Simulation summary

formula; space group; system; experiment; theory; remark; result
tetragonal La2O2Te; I4/mmm; +4.5% biaxial strain in (001), no Poisson relaxation; -; DFT (PBE); doubtful; electron effective mass 1.46 electron masses
trigonal MgCdSe2; P3m1; -; -; DFT (PBEsol); without LO-TO splitting; highest zone-center phonon 270 cm⁻¹
zinc-blende BP; F-43m; -; band gap 2.0 eV (300 K); GW (G₀W₀@PBE); -; calculated band gap 1.9 eV
MoRhAl2; P4/mmm; -; -; DFT (PBEsol); -; elastic Debye temperature 500.6 K
tetragonal Ru2Al3; I4/mmm; -; -; DFT (PBE); doubtful; density of states within about 0.2 eV of the Fermi level 0.287 states/eV per atom
trigonal B2NP; P3m1; -; -; DFT (r2SCAN); -; formation energy -0.3 eV per atom
fluorite-type LaH2; Fm-3m; under 10 GPa; LaH2 (fcc, Fm-3m) at ambient pressure: a = 5.669 Å, density 5.14 g/cm³; DFT (PBEsol); -; "lattice constant a 5.374 Å; density 6.030 g/cm³; mean distance to the nearest neighbour 2.327 Å; shortest distance from H to its first shell of neighbours 2.327 Å; longest distance from H to its first shell of neighbours 2.327 Å; change in volume -11.38 %"
AlB2-type VB2; P6/mmm; at 10 GPa; VB2 (P6/mmm) at ambient pressure: volume 7.93 Å³/atom (295 K, diffraction); DFT (PBE); -; volume 8 Å³ per atom